| Compound | Space group | Case | Method | Remark | Result | experiment |
|---|---|---|---|---|---|---|
| Ir2Si | Fm-3m | - | HSEsol | - | atomic volume 14.3 Å^3/atom | - |
| LiHfRhGe | F-43m | - | r²SCAN | - | atomic volume 14.8 Å^3/atom | - |
| 1T-titanium ditelluride | - | uniaxial [1-100] strain of +1.5% | PBEsol+DMFT | - | largest persistent d-electron local moment in the paramagnet 0.114 μ_B; largest instantaneous d-shell moment m_inst 1.543 μ_B; mass enhancement m*/m 1.155 | - |
| ZrSi2C3 | Imm2 | -3.6% (100) biaxial strain, out-of-plane dimension fixed | HSE06 | - | calculated E_g (direct) 0.880 eV; energy relative to the unstrained structure 54.29 meV atom⁻¹; mean in-plane stress (negative in compression) -21.38 GPa | - |
| GaAlSe3 | Cc | lattice parameters set to GaAlS3 values | HSE06 | - | calculated band-gap energy 2.28 eV | - |
| ZnSiP2 | P-4m2 | - | PET-MAD-S 1.6+D3(BJ) (machine-learned potential) | - | atomic volume 18.6 Å^3/atom | - |
| CsSnO6I | P312 | - | HSE06+BSE | - | binding energy E_bind of the lowest momentum-direct exciton 1.671 eV; n at 589 nm including e–h interaction 1.811 | - |
| La2CoRh2Ni | C2/m | uniaxial [010] strain of +0.8% | GGA-PBEsol | without LO-TO splitting | maximum zone-center phonon frequency (no LO-TO splitting) 246 cm⁻¹ | - |
| Zr2ZnN | C2/m | - | r2SCAN+SOC | - | DOS within ~0.4 eV of E_F 0.440 states/eV per atom | - |
| Zn5S4Te | I-4 | - | GGA-PBEsol | - | effective mass of electrons 0.14 m₀ | - |
| Ta3Cu2 | I4/mmm | - | GGA-PBEsol | doubtful | ħω_p,c 3.338 eV | - |
| AgZn2GaSe4 | I-42m | uniaxial [110] strain of -1.2% | PET-OMat-S+D3(BJ) (machine-learned potential) | - | energy relative to the unstrained structure 0.681 meV atom⁻¹; axial stress under uniaxial loading (tensile positive) -0.755 GPa | - |
| BaHBrCl | Pm | - | HSE06 | - | calculated E_g (direct) 6.306 eV | - |
| LuScTe2BrCl | Pmm2 | ε_biax = +1.5% in the (001) plane | r2SCAN+rVV10 | - | calculated E_g (direct) 1.297 eV | - |
| SrCaAlNbO6 | F-43m | - | TM | doubtful: the cell and its end members may not have kept one structure | ΔH_mix relative to Sr2AlNbO6 (Fm-3m) and Ca2AlNbO6 (Fm-3m) 3.095 meV atom⁻¹ | - |
| Ni2SiO4 | Fd-3m | - | PBEsol+SOC | - | maximum local spin moment 1.553 μ_B; maximum magnitude of the site-projected orbital moment 0.156 μ_B | Ni2SiO4 (Pnma): ordered moment 2.03 μB (for Ni, 2 K, neutron powder diffraction) |
| MgNiPd2 | P4/mmm | - | PET-OMat-S (machine-learned potential) | - | second-order elastic constant C44 89.22 GPa; VRH Poisson's ratio 0.371; speed of sound (longitudinal, polycrystalline) 4.550 km/s; aggregate shear-wave velocity V_S 2.062 km/s; elastic-constant Debye temperature T_D 285.1 K | - |
| vacancy-ordered double perovskite rubidium hexachlorostannate | - | - | LDA | - | formation energy per atom -1.70 eV atom⁻¹ | formation enthalpy -1529 kJ/mol (single crystal, 298 K) |
| Zn2ZrO4 | Imma | - | BLYP | - | calculated band-gap energy 2.06 eV | - |
| CuSiAsS | R3m | - | GGA-PBEsol | - | second-order elastic constant C44 36.11 GPa; VRH Poisson's ratio 0.289; speed of sound (longitudinal, polycrystalline) 5.701 km/s; aggregate shear-wave velocity V_S 3.107 km/s; elastic-constant Debye temperature T_D 388.6 K | - |
| nitrosyl fluoride | P2_12_12_1 | external pressure of 3 GPa | rVV10 | doubtful: the cells may differ in a second way, such as a distortion that only some of them made, so their differences needn't come from the stated change | calculated E_g (direct) 2.653 eV | - |
| FrNaCuPo2 | I-4m2 | - | r²SCAN | - | DOS within ~0.2 eV of E_F 0.639 states/eV per atom | - |
| Hf2TiTe6 | C2/m | - | rVV10 | - | formation energy per atom -0.71 eV atom⁻¹ | - |
| NbMnFeSn | F-43m | - | GGA-PBEsol | without LO-TO splitting | maximum zone-center phonon frequency (no LO-TO splitting) 273 cm⁻¹ | - |
| TiTaMo6 | Amm2 | - | HSE06 | - | calculated band-gap energy 0.00 eV | - |
| Zr4InGa | I422 | - | PET-OMAD-S (machine-learned potential) | - | formation energy per atom -0.34 eV atom⁻¹ | - |
| Zr4Si2CN | P-3m1 | -2.25% biaxial strain in the (0001) plane | HSE06 | without LO-TO splitting | maximum zone-center phonon frequency (no LO-TO splitting) 612 cm⁻¹ | - |
| Ag5Au | Pmmm | - | r²SCAN | - | ρ_calc 11.78 g/cm3; nearest-neighbor distance averaged over all atoms 2.881 Å; mean bond length at the Au site for 12-fold coordination 2.906 Å | - |
| B5N3AsP | Amm2 | - | PET-OMAD-S (machine-learned potential) | - | elastic-constant Debye temperature T_D 653.3 K | - |
| hexagonal yttrium disilicide | - | - | SOGGA | - | atomic volume 18.4 Å^3/atom | volume 17.71 Å³/atom (diffraction) |
| dititanium nitride | Pnnm | lattice parameters set to Hf2N values | HSE06 | - | DOS within ~0.2 eV of E_F 0.434 states/eV per atom | - |
| AgMn2InTe4 | I-42m | - | HSE06 | - | atomic volume 33.3 Å^3/atom | - |